PET-OMat-S (machine-learned potential) gives hexagonal mercury zinc sulfide HgZnS₂ (P6₃mc, hexagonal) a formation energy of -0.44 eV per atom.
GGA-PBEsol gives cubic caesium chloride (F4̄3m, cubic) a formation energy of -1.91 eV per atom. In experiments on CsCl (Pm-3m), the formation enthalpy is -442.9 kJ/mol, or -2.295 eV/atom (compiled standard enthalpy).
PBE+D3 predicts that cubic calcium magnesium oxide Ca₃MgO₄ (Pm3̄m, cubic) has a formation energy of -2.87 eV per atom.
r2SCAN+D3(BJ) gives cubic cesium sodium chloride CsNa₃Cl₄ (Pm3̄m, cubic) (remark: doubtful: it includes the strain energy of another functional's geometry) a formation energy of -1.99 eV per atom.
GGA-PBEsol gives L12 Tl₃La a formation energy of -0.40 eV per atom. In the lab, it shows a formation enthalpy of -181 kJ/mol (AuCu3 type, 298 K, calorimetry).
revTPSS predicts that hexagonal LiZn₃ intermetallic (P6₃/mmc, hexagonal) (remark: doubtful: it includes the strain energy of another functional's geometry) has a formation energy of -0.13 eV per atom.
LDA gives tetragonal lithium indium gallium telluride Li₂InGaTe₄ (I4̄, tetragonal) a formation energy of -0.59 eV per atom.
SevenNet-0 (machine-learned potential) predicts that fluorite-type Ga₂Pt (Fm3̄m, cubic) has a formation energy of -0.59 eV per atom.
GGA-PBEsol predicts that trigonal titanium niobium nitride TiNbN₂ (P3̄m1, trigonal) has a formation energy of -1.58 eV per atom.
GGA-PBEsol gives cubic magnesium lead sulfide Mg₃PbS₄ (Pm3̄m, cubic) a formation energy of -1.11 eV per atom.
GGA-PBEsol predicts that trigonal Pd₂AuInSn intermetallic (P3m1, trigonal) has a formation energy of -0.42 eV per atom.
PET-OMAD-S (machine-learned potential) gives tetragonal TiSiC₂ (P4̄m2, tetragonal) a formation energy of -0.04 eV per atom.
GGA-PBE predicts that B2 RhMg has a formation energy of -0.45 eV per atom.
r²SCAN predicts that CdAlGaS4 (I-4) (remark: doubtful: it includes the strain energy of another functional's geometry) has a formation energy of -1.02 eV per atom.
r²SCAN predicts that tetragonal hafnium titanate (I4₁/amd, tetragonal) has a formation energy of -3.51 eV per atom. Experimentally, HfTiO4 (orthorhombic alpha-PbO2 type, disordered, Pbcn) has a formation enthalpy of -2034 kJ/mol, or -3.513 eV/atom (powder, 298 K, oxide-melt solution calorimetry with tabulated oxide enthalpies).
LDA gives tetragonal In₂PN (P4̄m2, tetragonal) a formation energy of -0.05 eV per atom.
GGA-PBEsol predicts that tetragonal TiTaAl₂ intermetallic (P4/mmm, tetragonal) has a formation energy of -0.32 eV per atom.
PET-MAD-S 1.6 (machine-learned potential) predicts that hexagonal RuCu intermetallic (P6̄m2, hexagonal) has a formation energy of 0.29 eV per atom.
r²SCAN predicts that cubic lanthanum(III) hydride (Fm3̄m, cubic) has a formation energy of -0.68 eV per atom.
MACE-MPA-0 (machine-learned potential) predicts that tetragonal TaTiW₂ intermetallic (P4/mmm, tetragonal) has a formation energy of -0.01 eV per atom.
LDA predicts that half-Heusler IrTiSb (F4̄3m, cubic) has a formation energy of -0.81 eV per atom.
r²SCAN predicts that cubic hafnium titanium carbide Hf₃TiC₄ (Pm3̄m, cubic) (remark: doubtful: it includes the strain energy of another functional's geometry) has a formation energy of -1.10 eV per atom.
GGA-PBE predicts that cubic LiPd₇ intermetallic (Fm3̄m, cubic) has a formation energy of -0.16 eV per atom.
GGA-PBEsol predicts that Heusler GaPd₂Hf has a formation energy of -0.76 eV per atom.
GGA-PBE predicts that A15 Ta₃Si (Pm3̄n, cubic) has a formation energy of -0.26 eV per atom. In experiments on Ta3Si (P42/n), the formation enthalpy is -154 kJ/mol (298 K).
PET-OMat-S (machine-learned potential) predicts that tetragonal lanthanum rhodium silicide LaRhSi₃ (I4mm, tetragonal) has a formation energy of -0.84 eV per atom.
GGA-PBE gives CdZn2S2Te (P3m1) a formation energy of -0.59 eV per atom.
r²SCAN predicts that tetragonal TaRuAl₂ intermetallic (I4̄m2, tetragonal) has a formation energy of -0.38 eV per atom.
r²SCAN predicts that Ru2Ti3 (I4/mmm) has a formation energy of -0.70 eV per atom.
r²SCAN predicts that trigonal tantalum niobium carbide TaNb₂C₃ (P3̄m1, trigonal) has a formation energy of -0.71 eV per atom.
LDA gives tetragonal titanium molybdenum carbide TiMoC (I4₁md, tetragonal) a formation energy of -0.44 eV per atom.
WC predicts that tetragonal lanthanum nickel borocarbide (I4/mmm, tetragonal) (remark: doubtful: it includes the strain energy of another functional's geometry) has a formation energy of -0.47 eV per atom.